formula & space group & case & observed & theory & remark & result \\
\hline
ZrHfBa2Te6 & P-3m1 & - & - & DFT (PBE) & - & formation enthalpy -1.16 eV/atom \\
Pd2Au3Ag & C2/m & +1% biaxial strain in the (001) plane, other dimensions held & - & DFT (r2SCAN) & - & calculated bandgap energy 0.00 eV \\
KMgScN$_2$ & P-4m2 & under 3 GPa & - & DFT (PBE) & - & electron effective mass m* 0.40 m0 \\
Mo$_6$PbSe$_4$S$_4$ & P-1 & +0.5% biaxial strain parallel to (001) & - & WC & doubtful: the average over energy may be far from the value at the Fermi level itself, and can even change the other way & density of states within about 0.4 eV of the Fermi energy 0.455 states/eV per atom \\
CoNiGeSi & Pmn2$_1$ & +2.4% [010] uniaxial strain, lateral dimensions fixed & - & DFT-LDA & - & mean distance to the closest neighbouring atom 2.280 Å; shortest bond length from Ge to its first coordination sphere 2.323 Å; longest Ge–neighbour distance in the first coordination sphere 2.729 Å \\
NiAs-type NbS & - & - & - & DFT (PBEsol) & - & density of states within about 0.2 eV of the Fermi energy 0.652 states/eV per atom; average band velocity magnitude at E$_F$ 5.223 10⁵ m/s \\
Ni3Cu4 & I4/mmm & at 16 GPa & - & DFT (PBEsol) & - & density of states within about 0.2 eV of the Fermi energy 0.843 states/eV per atom; spin polarisation in the vicinity of the Fermi level -37.90 %; largest local spin magnetic moment μ$_{spin}$ 0.354 μ_B \\
MgTaNbO6 & P-421m & -1.5% biaxial strain in the (100) plane & - & SevenNet-l3i5+D3(BJ) (machine-learned potential) & - & E$_{strain}$ 3.947 meV/atom; mean in-plane stress σ$_∥$ (positive = tensile) -3.618 GPa \\
SrZn$_2$N$_2$ & P2/m & - & - & rev-vdW-DF2 & - & density of states within about 0.2 eV of the Fermi energy 0.211 states/eV per atom \\
BaSrTi$_2$O$_6$ & Pm & +2.4% biaxial strain parallel to (100) & - & DFT (PBEsol) & - & cell length a 3.881 Å; unit cell dimension b 4.028 Å; lattice parameter c 8.090 Å; mass density 5.470 g cm⁻³; mean distance to the closest neighbouring atom 2.077 Å; longest Sr–neighbour distance in the first coordination sphere 2.922 Å \\
NbReS$_2$Se$_2$ & P-6m2 & - & - & rev-vdW-DF2 & - & V/N 19.8 A^3/atom \\
CoNiSi & F-43m & constrained to the PtNiSi lattice & - & DFT (PBE) & - & mean distance to the closest neighbouring atom 2.431 Å; mean distance d$_{avg}$ of the 4 nearest atoms from the Co site 2.431 Å \\
TaW$_2$ & I4/mmm & constrained to the TaNi$_2$ lattice & - & AM05 & - & density of states within about 0.2 eV of the Fermi energy 0.471 states/eV per atom; average band velocity magnitude at E$_F$ 7.973 10⁵ m/s \\
NiSi & Pmmn & +3.6% uniaxial strain along [010], other dimensions held & - & DFT (PBE) & - & density of states within about 0.2 eV of the Fermi energy 0.302 states/eV per atom; average band velocity magnitude at E$_F$ 5.616 10⁵ m/s; E$_{strain}$ 9.444 meV/atom; applied uniaxial stress (σ > 0 for tension) 7.288 GPa \\
CaCo2Ge2 & I4/mmm & - & - & SCAN & - & calculated bandgap energy 0.00 eV \\
NiPO3 & - & 2D form, constrained to the TiPO3 lattice & - & WC & - & largest local spin magnetic moment μ$_{spin}$ 1.546 μ_B \\
PdNiSi & Amm2 & - & - & DFT (PBEsol) & - & V/N 12.5 A^3/atom \\
TiMo$_3$N$_4$ & P2/m & - & - & DFT (r2SCAN) & - & V/N 9.9 A^3/atom \\
GaAlP2 & P3m1 & - & - & BLYP & - & electron effective mass m* 0.13 m0 \\
hexagonal InN & - & +2.4% biaxial strain parallel to (0001) & - & DFT (PBEsol) & - & softest optical mode frequency at q = 0 (negative if unstable) 81.73 cm-1 \\
Ta2O5 & I4/mmm & - & - & DFT (PBE) & - & total energy with respect to the Pmm2 structure 73.08 meV/atom \\
CuPt-ordered Ga$_2$PAs & - & - & GaP0.5As0.5 (alloy, F-43m): smallest direct gap = 2.04 eV (polycrystal, 1e+17 carriers per cm³, 300 K, electroreflectance) & DFT (PBE) & - & calculated E$_g$^dir 0.728 eV \\
MoPt & Pmma & - & a = 4.475, b = 2.729, c = 4.914 Å (on the paper's own axes); MoPt (phase not stated): density = 15.7 g/cm³ (approximate) & DFT (PBEsol) & - & mass density 16.25 g cm⁻³; mean distance to the closest neighbouring atom 2.718 Å; cell length a 4.456 Å; unit cell dimension b 2.718 Å; lattice parameter c 4.913 Å; mean distance d$_{avg}$ of the 12 nearest atoms from the Pt site 2.761 Å \\
YAl$_5$N$_6$ & P3m1 & - & - & DFT (PBEsol) & - & mass density 3.697 g cm⁻³; mean distance to the closest neighbouring atom 1.920 Å; cell length a 3.199 Å; lattice parameter c 15.60 Å; mean distance d$_{avg}$ of the 4 nearest atoms from the Y site 2.161 Å \\
MnS & P6$_3$/mmc & - & - & LDA (VWN) & not the ground state & magnetization M 0.98 μB/atom \\
InAlPAs & Pmm2 & - & - & SevenNet-l3i5 (machine-learned potential) & - & formation enthalpy -0.40 eV/atom \\
InGaBAs$_3$ & P3m1 & - & - & SevenNet-l3i5 (machine-learned potential) & - & formation enthalpy 0.05 eV/atom \\
cubic Laves phase LaIr$_2$ & - & - & volume = 18.92 Å³/atom (diffraction) & MACE-MPA-0 (machine-learned potential) & - & V/N 19.4 A^3/atom \\
CaSrHf$_2$O$_6$ & Amm2 & - & - & DFT (r2SCAN) & - & V/N 13.9 A^3/atom \\
Ti3SnSe8 & - & sheet, +1% biaxial strain in its plane & - & HSEsol & doubtful: the run may have ended in a false, metastable or unconverged electronic or spin state & conduction band minimum below the vacuum level 5.63 eV \\
geikielite (MgTiO$_3$) & R-3 & under 2.5 GPa & - & TASK & doubtful & hole effective mass (harmonic mean over directions) 2.542 m0 \\
NaMoV$_5$O$_{15}$ & Cm & - & - & DFT (r2SCAN) & - & largest local spin magnetic moment μ$_{spin}$ 0.910 μ_B \\